* Pd$_3$La$_7$ (space group P6$_3$mc, hexagonal): linear response in r2SCAN electron-phonon coupling strength from r²SCAN with any correction for spin-orbit interaction 0.81
* La$_5$KTe$_8$ (space group I$\bar{4}$, tetragonal): HSE06 κ$_L$ along a at 300 K (HSE06, BTE) 0.97 W/mK, lattice thermal conductivity κ$_b$ at 300 K from HSE06 BTE calculations 0.97 W/mK, HSE06 lattice thermal conductivity κ$_{lat}$ in the c direction at 300 K from the phonon Boltzmann equation 1.15 W/mK, phonon MFP at 50% of cumulative κ$_L$ at 300 K from the HSE06 Boltzmann transport equation 12.9 nm, direction-averaged LTC in the isotopically pure limit at 300 K (phonon BTE at the HSE06 level) 1.04 W/mK, four-phonon scattering fraction for heat-carrying phonons at 300 K (BTE, HSE06) 6.7 %
* Hg$_5$O$_4$Br$_2$ (space group Ibam, orthorhombic): r²SCAN average volume per atom 20.0 A^3/atom; vs measured: volume 19.32 Å³/atom (diffraction)
* Al$_{12}$CdO$_{19}$ (space group P6$_3$/mmc, hexagonal): r2SCAN+rVV10 E$_{form}$ -3.21 eV atom⁻¹
* mullite-type Al$_5$O$_9$B: r²SCAN clamped-ion dielectric permittivity ε(∞) 2.58, frequency of the lowest-lying optic mode at the zone centre 122 cm-1, top of the phonon spectrum at Γ with the LO–TO correction applied 1440 cm-1
* InCo$_2$Tb$_2$(041) surface (space group Cmmm, orthorhombic): r²SCAN WF 3.61 eV
* HfMgF$_6$ (space group Fm$\bar{3}$m, cubic): r²SCAN position of the strongest Raman peak above 50 cm⁻¹ 261 cm-1, differential Raman cross-section per unit volume of the most intense peak above 50 cm⁻¹ 18.2 10⁻⁹ per cm and steradian, combined scattering efficiency of all Raman peaks above 50 cm⁻¹ (longitudinal optical phonons omitted) 26.7 10⁻⁹ per cm and steradian, area fraction of the strongest peak in the Raman spectrum 68 %, maximum zone-center phonon frequency without the nonanalytic correction 668 cm-1
* GaNb$_5$B$_2$(112) surface (space group I4/mcm, tetragonal): r²SCAN WF 3.31 eV
* Rh$_6$KB$_4$ (space group P6/mmm, hexagonal): r²SCAN ρ$_{calc}$ 7.51 g/cm³, energy above the convex hull of competing phases 153 meV per atom, E$_{coh}$ per atom 5.46 eV atom⁻¹, DOS at E$_F$ 0.60 per eV per atom
* Co3Sn2 (space group Pnma): r²SCAN calculated band gap E$_g$ 0.00 eV
* Cu$_2$GeSeS$_2$(010) surface (space group Imm2, orthorhombic): r²SCAN surface energy γ 0.41 J/m²
* GdCo4B4 (space group P42/nmc): PBEsol average phonon-limited current spin polarization 36 %, largest phonon-limited transport spin polarisation along any direction 36 %, magnitude of the mean spin polarization P of the phonon-limited conductivity 36 %, lowest principal resistivity ρ$_{min}$ at 300 K (phonon scattering only) 62.49 μΩ-cm
* Sc$_5$Se$_7$ (space group C2/m, monoclinic): r2SCAN with the coupling to phonons linear specific heat coefficient at the r2SCAN level 6.40 mJ/(mol K²)
* Co2Mn3O8 (space group Pmn21): r²SCAN frequency of the lowest-lying optic mode at the zone centre 71 cm-1
* Pa$_2$SrO$_6$ (space group P$\bar{3}$m1, trigonal): rev-vdW-DF2 average volume per atom 14.0 A^3/atom
* Ti$_{11}$Ba$_2$O$_{24}$ (space group P1, triclinic): r2SCAN+rVV10 E$_{form}$ -3.39 eV atom⁻¹
* Al$_2$Cu$_2$SeS$_3$ (space group C2, monoclinic): r2SCANh static relative permittivity 7.7
* monoclinic Pt$_3$Si(11$\bar{1}$) surface: r²SCAN WF 5.31 eV
* Ba6YMn(BO3)6 (space group P-1): Boltzmann equation in r2SCAN+U wave-like tunneling fraction of the lattice thermal conductivity at 300 K from the Boltzmann transport equation with r2SCAN+U 13.10 %, mean relative phonon linewidth at 300 K (BTE, r2SCAN+U) 2.31 %
* In$_2$CuAsS$_2$ (space group I$\bar{4}$m2, tetragonal), temperature: 300: Boltzmann equation in the hybrid HSE06 average lattice thermal conductivity at 300 K from the Boltzmann transport equation (HSE06) 6.50 W/mK, LTC in the most thermally resistive direction at 300 K from the phonon Boltzmann equation at the HSE06 level 5.72 W/mK, κ$_{ph}$ anisotropy ratio (max/min, 300 K, HSE06-BTE) 1.20, mean relative phonon linewidth at 300 K (BTE, HSE06) 2.90 %
* Ag$_2$TeS$_3$ (space group Cc, monoclinic), temperature: 600, bands: hse06, doping: 19: Boltzmann transport at a constant relaxation time (r2SCAN's bands fitted to HSE06's, with spin-orbit coupling) CRTA Seebeck coefficient α at 600 K for 10¹⁹ cm⁻³ electron doping -445 μV/K, transport effective mass at an electron density of 10¹⁹ cm⁻³ and 600 K 0.86 m_0, n-type complexity factor N$_v$*K* at 600 K and n = 10¹⁹ cm⁻³ 2.5, maximum n-type power factor at 600 K (τ = 10 fs) 25.3 μW/(cm K²), peak thermoelectric power factor (PF) for electrons along the most favorable axis at 600 K with a constant relaxation time of 10 fs 33.7 μW/(cm K²), n-type PF_best/PF_worst at 600 K and the optimal doping for the best axis 2.2
* ZnInAsSe (space group R3m): HSE06 (remark: with a line 93% as strong at 235 cm⁻¹) wavenumber of the most intense infrared band calculated with HSE06 162 cm-1
* Sc2GeO2 (space group I4/mmm): r2SCAN+rVV10, from the optical spectrum ω$_p$,intra 5.44 eV
* WSeS (space group P$\bar{3}$m1, trigonal): r2SCAN+rVV10 E$_{form}$ -0.75 eV atom⁻¹